Computed values

La₃Ti₂N₆ (I4/mmm) / DFT-r2SCAN / net spin moment: 0.00 Bohr magnetons per atom
Ba2Mn2Sb2O (P63/mmc) / DFT-r2SCAN / enthalpy of formation: -1.39 eV/atom
montroydite (mercury oxide) (Pnma) / DFT-HSE06 / calculated minimum vertical gap between the valence and conduction bands: 2.86 eV
La2Sb (I4/mmm) / DFT-PBE / V/N: 32.9 Å3/atom; vs experiment: volume 32.32 Å³/atom (diffraction)
Ba2NiF6 (I4/mmm) / r2SCAN+U / net spin moment: 0.00 Bohr magnetons per atom
Na2NpF6 (P321) / DFT-r2SCAN / V/N: 12.5 Å3/atom
Ir₃Ge₇ (Im3̄m) / DFT-r2SCAN / density: 10.93 g/cm3 / formation energy with respect to competing phases: 10 meV per atom / cohesive energy: 5.08 eV/atom / electronic density of states at the Fermi level N(EF): 0.07 per eV per atom
PdGeF₈ (C2), gap: HSE06, wavelength: 589, thickness: 500 / r2SCAN with independent particles and HSE06's gap, at 589 nm / refractive index at 589 nm (for photon energies below the direct gap): 1.76 / birefringence at 589 nm (if below the direct band gap): 0.045
BaPb(BO₃)₂ (R3̄) / DFT-PBE / enthalpy of formation: -2.13 eV/atom
BaAgTeCl (P4/nmm) / r2SCAN+rVV10 / enthalpy of formation: -1.71 eV/atom
Zr₃NiPd₂ (Cmcm) / DFT-r2SCAN / net spin moment: 0.00 Bohr magnetons per atom
Sm(OH)S·2H₂O (Cm) / vdW-DF-cx / density: 3.47 g/cm3
YRhTe (F4̄3m), species: Rh, start: crystal / DFT-r2SCAN / energy to give off solid Rh: 0.37 eV per Rh atom / mass fraction released as Rh in the first step: 10.7 %
Cu₂ScInS₄ (I4̄2m) / DFT-r2SCAN / V/N: 21.0 Å3/atom
NaOH·2H₂O (Pmm2) / r2SCAN+rVV10 / density: 1.72 g/cm3 / formation energy with respect to competing phases: 27 meV per atom / cohesive energy: 3.57 eV/atom
Fe₂IrTcO₈ (P2) / DFT-HSE06 / V/N: 10.4 Å3/atom
Lu₂BeC₂ (I4/mmm) / DFT-r2SCAN / density: 9.00 g/cm3 / formation energy with respect to competing phases: -22 meV per atom / cohesive energy: 6.00 eV/atom / electronic density of states at the Fermi level N(EF): 0.18 per eV per atom
CaGd2TlN (P4/mmm) / DFT-r2SCAN / net spin moment: 0.00 Bohr magnetons per atom
K₂MnO₂ (Immm) / DFT-r2SCAN / energy gain of the FM state over the most stable alternative spin configuration: -40 meV per magnetic atom
BaDy2O4 (Pnma) / DFT-r2SCAN / V/N: 15.6 Å3/atom
MgInAlTe4 (I-4) / DFT-r2SCAN / density: 4.68 g/cm3 / formation energy with respect to competing phases: -1 meV per atom / cohesive energy: 3.08 eV/atom
Ta2O5 (I-4m2) / DFT-r2SCAN / V/N: 13.9 Å3/atom; vs experiment: Ta2O5 (Pmmm): volume 12.73 Å³/atom (diffraction)
molybdenum diphosphide (Cmc2₁) / DFT-r2SCAN / Mo d-band centre (occupied states only): -3.13 eV
Mg₃Ru₅PdSn₃ (I4̄m2) / the RPA on formation and cohesion (on PBEsol's orbitals) (remark: from white Sn) / RPA energy of formation ΔEf: -0.28 eV/atom